CdMnTi2O6 [R3], +1.5% biaxial strain in the (0001) plane
functional: DFT-PBE
largest on-site spin moment: 4.033 μ_B
elastic strain energy: 5.209 meV per atom
mean in-plane stress σ∥ (positive = tensile): 4.914 GPa

Eu3In2O5F2 [I4/mmm]
functional: HSE03
largest on-site spin moment: 6.926 μ_B

V2Ni2MgO8 [#14]
functional: PBE+U
largest on-site spin moment: 1.780 μ_B

La2Mn2O3Se2 [I4/mmm]
functional: DFT-r2SCAN
largest on-site spin moment: 3.916 μ_B
lab value: ordered moment 4.5 μB (tetragonal layered, for Mn, neutron powder diffraction)

Ti3NiTlO8 [#8]
functional: DFT-r2SCAN
largest on-site spin moment: 1.610 μ_B

wolframite nickel tungstate
functional: DFT-HSE06
largest on-site spin moment: 1.729 μ_B
lab value: ordered moment 2.25 μB (single crystal, for Ni, single-crystal neutron diffraction)

Ni3LuSr2O7 [#25]
functional: PBE+U
largest on-site spin moment: 1.660 μ_B

Mn17Lu2C3 [#166]
functional: DFT-PBE
largest on-site spin moment: 1.730 μ_B

PbFe2V3O8 [#40]
functional: PBE+U
largest on-site spin moment: 3.730 μ_B

NiKBO3 [#19]
functional: PBE+U
largest on-site spin moment: 1.770 μ_B

Bi2FeAlO6 [R3]
functional: vdW-DF-cx
remark: not the ground state
largest on-site spin moment: 3.939 μ_B

CdMnTe2 [#160], at 0.5 gigapascals
functional: DFT (LDA)
remark: not the ground state
largest on-site spin moment: 4.724 μ_B

Mn5FeO8 [Cm]
functional: PBE+U
largest on-site spin moment: 4.570 μ_B

NiSr2TeO6 [#87]
functional: DFT-r2SCAN
remark: not the ground state
largest on-site spin moment: 1.668 μ_B

TaHf2VO8 [#10]
functional: DFT-PBE
largest on-site spin moment: 1.478 μ_B

NiZn2O3 [#164], lattice parameters set to Mn2NiO3 values
functional: HSEsol
largest on-site spin moment: 1.710 μ_B

FeBi2ScO6 [#146], biaxially strained by +2.25% in the (0001) plane, cell otherwise fixed
functional: LAK
remark: not the ground state
largest on-site spin moment: 4.128 μ_B

Li4Mn2O5 [Fddd]
functional: DFT-r2SCAN
largest on-site spin moment: 3.510 μ_B

cesium titanium trichloride [#194], biaxially strained by -1.5% in the (0001) plane, cell otherwise fixed
functional: vdW-DF-cx
remark: doubtful: the k-mesh, or the interpolation on it, may be too coarse
largest on-site spin moment: 0.979 μ_B

PdCuNa4F8 [#2], biaxially strained by +1.6% in the (100) plane, cell otherwise fixed
functional: vdW-DF-cx
largest on-site spin moment: 0.674 μ_B

CrNb2O6 [#136]
functional: DFT-r2SCAN
largest on-site spin moment: 3.090 μ_B

Mn6VMg6 [#21]
functional: DFT-PBE
largest on-site spin moment: 2.910 μ_B

AuNiCs2F6 [#225]
functional: DFT-PBE
largest on-site spin moment: 1.051 μ_B

Au6PtGd3B2 [#166]
functional: PBE+U
largest on-site spin moment: 7.040 μ_B

CrSBr [Pmmn], at 2 GPa
functional: DFT (LDA)
largest on-site spin moment: 2.650 μ_B
lab value: CrSBr (orthorhombic FeOCl-type, Pmmn) at ambient pressure: ordered moment 3.09 μB (for Cr, 1.8 K, neutron powder diffraction)

MnMg2P2O8 [#14]
functional: DFT-r2SCAN
largest on-site spin moment: 4.600 μ_B

NiMgO2 [#166]
functional: DFT (LDA)
largest on-site spin moment: 1.492 μ_B

LaNi2As2 [P4/nmm]
functional: DFT-PBE
largest on-site spin moment: 0.000 μ_B

NbMnBr6 [#162]
functional: rev-vdW-DF2
largest on-site spin moment: 4.108 μ_B

Ba2La2MnO6 [I4/mmm]
functional: vdW-DF-C09
largest on-site spin moment: 3.399 μ_B

TlV4O10 [#12]
functional: PBE+U
largest on-site spin moment: 0.510 μ_B

CrTl2I6O18 [#148]
functional: PBE+U
largest on-site spin moment: 2.230 μ_B